Compound; Symmetry; Case; lab value; Theory; Remark; Result
ZrPtGe; F-43m, cubic; -; -; DFT-LDA; -; "elastic constant C44 81.26 GPa; Poisson's ratio (Hill average) 0.325; longitudinal speed of sound in a polycrystal 4.938 km/s; transverse speed of sound in a polycrystal 2.517 km/s; elastic Debye temperature 315.7 K"
AlB2-type scandium diboride; -; -; Debye temperature = 1020 K (AlB2 type); PET-OMAD-S (machine-learned potential); -; "elastic constant C44 169.7 GPa; Poisson's ratio (Hill average) 0.120; longitudinal speed of sound in a polycrystal 10.58 km/s; transverse speed of sound in a polycrystal 6.951 km/s; elastic Debye temperature 1058 K"
SnSi3; R3m, rhombohedral; -; -; DFT (PBEsol); -; "elastic constant C44 40.96 GPa; Poisson's ratio (Hill average) 0.249; Vickers hardness (empirical estimate) 6.695 GPa; longitudinal speed of sound in a polycrystal 6.061 km/s; transverse speed of sound in a polycrystal 3.502 km/s; elastic Debye temperature 405.2 K"
CsBiSe2; R-3m, rhombohedral; -; -; PET-OMAD-S (machine-learned potential); -; "elastic constant C44 20.86 GPa; Poisson's ratio (Hill average) 0.285; longitudinal speed of sound in a polycrystal 2.888 km/s; transverse speed of sound in a polycrystal 1.583 km/s; elastic Debye temperature 163.7 K"
antifluorite lithium telluride; -; -; -; DFT (PBEsol); -; "elastic constant C44 21.25 GPa; Poisson's ratio (Hill average) 0.219; longitudinal speed of sound in a polycrystal 3.863 km/s; transverse speed of sound in a polycrystal 2.316 km/s; elastic Debye temperature 270.9 K"
MgCuO2; P-4m2, tetragonal; -; -; MACE-MPA-0 (machine-learned potential); -; "elastic constant C44 38.22 GPa; Poisson's ratio (Hill average) 0.366; longitudinal speed of sound in a polycrystal 6.039 km/s; transverse speed of sound in a polycrystal 2.772 km/s; elastic Debye temperature 420.4 K"
B3 aluminum phosphide; -; at 4 GPa; AlP (F-43m) at ambient pressure: Debye temperature = 687 K (300 K); DFT (PBEsol); -; "elastic constant C44 60.46 GPa; Poisson's ratio (Hill average) 0.307; longitudinal speed of sound in a polycrystal 8.161 km/s; transverse speed of sound in a polycrystal 4.305 km/s; elastic Debye temperature 531.6 K"
rhombohedral aluminum carbide; -; at 5 GPa; -; PET-OMAD-S (machine-learned potential); -; "elastic constant C44 105.1 GPa; Poisson's ratio (Hill average) 0.248; longitudinal speed of sound in a polycrystal 10.28 km/s; transverse speed of sound in a polycrystal 5.950 km/s; elastic Debye temperature 880.0 K"
BaMg2Sb2; P-3m1, trigonal; -; -; PET-OMAD-S (machine-learned potential); -; "elastic constant C44 27.63 GPa; Poisson's ratio (Hill average) 0.238; longitudinal speed of sound in a polycrystal 3.892 km/s; transverse speed of sound in a polycrystal 2.281 km/s; elastic Debye temperature 238.2 K"
AgCu2Al; P-3m1, trigonal; -; -; PET-MAD-S 1.6 (machine-learned potential); -; "elastic constant C44 44.51 GPa; Poisson's ratio (Hill average) 0.314; longitudinal speed of sound in a polycrystal 4.768 km/s; transverse speed of sound in a polycrystal 2.484 km/s; elastic Debye temperature 343.7 K"
HgZnS2; P63mc, hexagonal; -; -; Stillinger-Weber (force field); -; "elastic constant C44 23.31 GPa; Poisson's ratio (Hill average) 0.353; longitudinal speed of sound in a polycrystal 4.503 km/s; transverse speed of sound in a polycrystal 2.146 km/s; elastic Debye temperature 255.2 K"
Ga2PSb; P-4m2; -; -; PET-OMAD-S (machine-learned potential); -; "elastic constant C44 43.73 GPa; Poisson's ratio (Hill average) 0.263; Vickers hardness (empirical estimate) 5.183 GPa; longitudinal speed of sound in a polycrystal 4.596 km/s; transverse speed of sound in a polycrystal 2.607 km/s; elastic Debye temperature 299.1 K"
Al; Fm-3m; at 2.5 GPa; Al (Fm-3m) at ambient pressure: C44 = 28.2 GPa (300 K), Poisson's ratio = 0.33 (cast), longitudinal speed of sound = 6.42 km/s (298 K), transverse speed of sound = 3.04 km/s (polycrystal, 295 K), Debye temperature = 385 K (calorimetric); DFT (PBEsol); -; "elastic constant C44 45.03 GPa; Poisson's ratio (Hill average) 0.313; longitudinal speed of sound in a polycrystal 7.180 km/s; transverse speed of sound in a polycrystal 3.743 km/s; elastic Debye temperature 497.9 K"
beta′-ZnCu; -; -; C44 = 82.2 GPa (beta-brass, single crystal, 298 K, ultrasonic pulsing), Poisson's ratio = 0.356 (298 K, adiabatic, Hill average of single-crystal elastic constants, ultrasonic); DFT (PBEsol); -; "elastic constant C44 98.79 GPa; Drude plasma energy (mean over directions) 9.739 eV; resistivity times mean free path, ρλ (mean over directions) 7.043 10⁻¹⁶ Ω m²; Poisson's ratio (Hill average) 0.374"
GaBAs2; I-42d; -; -; SevenNet-0 (machine-learned potential); -; "elastic constant C44 39.07 GPa; Poisson's ratio (Hill average) 0.326; Vickers hardness (empirical estimate) 4.799 GPa; longitudinal speed of sound in a polycrystal 4.836 km/s; transverse speed of sound in a polycrystal 2.455 km/s; elastic Debye temperature 311.8 K"
KZnAs; P63/mmc, hexagonal; -; -; PET-OMAD-S (machine-learned potential); -; "elastic constant C44 14.54 GPa; Poisson's ratio (Hill average) 0.237; longitudinal speed of sound in a polycrystal 4.169 km/s; transverse speed of sound in a polycrystal 2.449 km/s; elastic Debye temperature 273.4 K"
TaMo2Pt; P42/mmc, tetragonal; -; -; PET-MAD-S 1.6 (machine-learned potential); -; "elastic constant C44 53.14 GPa; Poisson's ratio (Hill average) 0.339; longitudinal speed of sound in a polycrystal 4.646 km/s; transverse speed of sound in a polycrystal 2.291 km/s; elastic Debye temperature 303.9 K"
hexagonal tantalum diboride; -; -; Debye temperature = 452 K (calorimetric, low-temperature heat capacity); DFT (PBEsol); -; "elastic constant C44 233.9 GPa; highest zone-centre vibration of the computed cell 807.9 cm⁻¹; Poisson's ratio (Hill average) 0.223; longitudinal speed of sound in a polycrystal 7.008 km/s; transverse speed of sound in a polycrystal 4.182 km/s; elastic Debye temperature 661.3 K"
L21 MgNi2Sn; -; -; -; DFT (PBEsol); -; "elastic constant C44 88.70 GPa; Poisson's ratio (Hill average) 0.318; longitudinal speed of sound in a polycrystal 5.134 km/s; transverse speed of sound in a polycrystal 2.652 km/s; elastic Debye temperature 365.6 K"
NbP; I41md; -; C44 = 109 GPa (tetragonal non-centrosymmetric, single crystal, 77 K, ultrasound pulse-echo); PET-OMAD-S (machine-learned potential); -; "elastic constant C44 91.41 GPa; Poisson's ratio (Hill average) 0.275; longitudinal speed of sound in a polycrystal 6.757 km/s; transverse speed of sound in a polycrystal 3.762 km/s; elastic Debye temperature 499.4 K"
rock-salt rubidium hydride; Fm-3m, cubic; -; -; DFT (PBE); -; "elastic constant C44 7.94 GPa; Poisson's ratio (Hill average) 0.200; longitudinal speed of sound in a polycrystal 2.964 km/s; transverse speed of sound in a polycrystal 1.815 km/s; elastic Debye temperature 197.2 K"
B2 RhAl; Pm-3m; -; -; DFT-LDA; -; "elastic constant C44 123.8 GPa; Poisson's ratio (Hill average) 0.301; longitudinal speed of sound in a polycrystal 6.605 km/s; transverse speed of sound in a polycrystal 3.521 km/s; elastic Debye temperature 499.3 K"
SiGe; P-6m2, hexagonal; -; -; PET-OMAD-S (machine-learned potential); -; "elastic constant C44 39.81 GPa; Poisson's ratio (Hill average) 0.246; Vickers hardness (empirical estimate) 6.971 GPa; longitudinal speed of sound in a polycrystal 5.897 km/s; transverse speed of sound in a polycrystal 3.423 km/s; elastic Debye temperature 408.4 K"
Ta2Mo3; R-3m, rhombohedral; -; -; PET-OMat-S (machine-learned potential); -; "elastic constant C44 103.7 GPa; Poisson's ratio (Hill average) 0.330; longitudinal speed of sound in a polycrystal 5.186 km/s; transverse speed of sound in a polycrystal 2.615 km/s; elastic Debye temperature 341.8 K"
HfMoSi; P3m1, trigonal; -; -; PET-OMAD-S (machine-learned potential); -; "elastic constant C44 69.06 GPa; Poisson's ratio (Hill average) 0.380; longitudinal speed of sound in a polycrystal 4.532 km/s; transverse speed of sound in a polycrystal 1.991 km/s; elastic Debye temperature 258.5 K"
TiTaAl2; P4/mmm; -; -; PET-OMAD-S (machine-learned potential); -; "elastic constant C44 117.8 GPa; Poisson's ratio (Hill average) 0.278; longitudinal speed of sound in a polycrystal 5.495 km/s; transverse speed of sound in a polycrystal 3.045 km/s; elastic Debye temperature 400.2 K"
defect chalcopyrite mercury thiogallate; -; -; -; PET-OMAD-S (machine-learned potential); -; "elastic constant C44 31.43 GPa; Poisson's ratio (Hill average) 0.260; longitudinal speed of sound in a polycrystal 3.697 km/s; transverse speed of sound in a polycrystal 2.107 km/s; elastic Debye temperature 247.9 K"
delafossite cuprous aluminate; R-3m, rhombohedral; at 4 GPa; -; PET-OMAD-S (machine-learned potential); -; "elastic constant C44 30.96 GPa; Poisson's ratio (Hill average) 0.326; longitudinal speed of sound in a polycrystal 7.566 km/s; transverse speed of sound in a polycrystal 3.847 km/s; elastic Debye temperature 601.8 K"
AgMo3; Pm-3m; -; -; DFT (PBEsol); -; "elastic constant C44 162.1 GPa; Poisson's ratio (Hill average) 0.325; longitudinal speed of sound in a polycrystal 5.917 km/s; transverse speed of sound in a polycrystal 3.014 km/s; elastic Debye temperature 404.2 K"
TaTiC; P3m1, trigonal; -; -; PET-OMAD-S (machine-learned potential); doubtful: the cell is unstable against strain in DFT; "elastic constant C44 68.16 GPa; Poisson's ratio (Hill average) 0.276; longitudinal speed of sound in a polycrystal 5.507 km/s; transverse speed of sound in a polycrystal 3.063 km/s; elastic Debye temperature 429.9 K"
Hg2STe; P3m1, trigonal; -; -; DFT (PBEsol); -; "elastic constant C44 10.78 GPa; Poisson's ratio (Hill average) 0.378; longitudinal speed of sound in a polycrystal 2.879 km/s; transverse speed of sound in a polycrystal 1.276 km/s; elastic Debye temperature 138.0 K"
SrAlSiH; P3m1, trigonal; -; -; PET-OMAD-S (machine-learned potential); -; "elastic constant C44 43.54 GPa; Poisson's ratio (Hill average) 0.192; longitudinal speed of sound in a polycrystal 5.715 km/s; transverse speed of sound in a polycrystal 3.529 km/s; elastic Debye temperature 439.2 K"